Calculated properties

When ZrNb3C3 (space group R3m) is calculated with r2SCAN+SOC (remark: doubtful: the average over energy may be far from the value at the Fermi level itself, and can even change the other way), the density of states N(E) averaged over approximately EF ± 0.2 eV is 0.646 states/eV per atom.
When zinc blende AlSb is calculated with PBEsol, the volume per atom is 29 Å^3/atom. When it is measured, the volume is 28.86 Å³/atom (diffraction).
When Ni2CuAl (space group P4/mmm) is calculated with PBEsol, the elastic stiffness coefficient c33 is 233.4 GPa, the elastic stiffness coefficient c44 is 141.9 GPa, the Voigt-Reuss-Hill Poisson ratio ν_VRH is 0.297, the speed of sound (longitudinal, polycrystalline) is 6.272 km/s, the shear sound speed (polycrystalline) is 3.370 km/s and the elastic Debye temperature θD is 501.3 K.
When MoPt3Al2 (space group P4/mmm) is calculated with PET-OMat-S (machine-learned potential), the bulk modulus B0 is 206 GPa.
We ran PBEsol on InGaPAs (space group R3m) (under biaxial strain of -3% in the (0001) plane) and found that its wavenumber of the lowest-lying optical phonon at the Brillouin zone centre (negative if imaginary) is 38.67 cm⁻¹.
We ran PBEsol on Li3SbS4 (space group P-43m) ((001) in-plane biaxial strain of +1%, no out-of-plane cell relaxation) (remark: without LO-TO splitting) and found that its highest Γ-point phonon frequency is 389 cm⁻¹.
When Cu2GeS2Se (space group Imm2) is calculated with PET-OMAD-S (machine-learned potential), the volume per atom is 19 Å^3/atom.
When VWSe3Te (space group P3m1) is calculated with LDA, the density of states N(E) averaged over approximately EF ± 0.2 eV is 0.447 states/eV per atom, the spin polarisation in the vicinity of the Fermi level is 0.74 % and the maximum site-projected spin moment is 0.586 Bohr magnetons.
We ran r2SCAN+SOC on NbZr3Ti2N6 (space group P-3m1) and found that its volume per atom is 11 Å^3/atom.
We ran PET-MAD-S 1.6+D3(BJ) (machine-learned potential) on Hg3ZnTe4 (space group Pm) (-2.4% uniaxial strain along [100]) (remark: without LO-TO splitting) and found that its highest Γ-point phonon frequency is 183 cm⁻¹.
When Ti6Mn4CoPd (space group I4/mmm) is calculated with PET-OMat-S (machine-learned potential), the formation energy per atom is -0.4 eV per atom.
When Zr6ZnSn (space group Pm-3) is calculated with HSE06, the calculated Eg is 0.0 eV.